Simulation summary

r²SCAN gives monoclinic Ag$_{2}$NiF$_{6}$ in P2$_{1}$/c an atomic volume of 13.4 A^3/atom. PBE predicts that lithium niobite (LiNbO$_{2}$) has an atomic volume of 9.7 A^3/atom. Measurements on it find a volume of 9.66 Å³/atom (diffraction).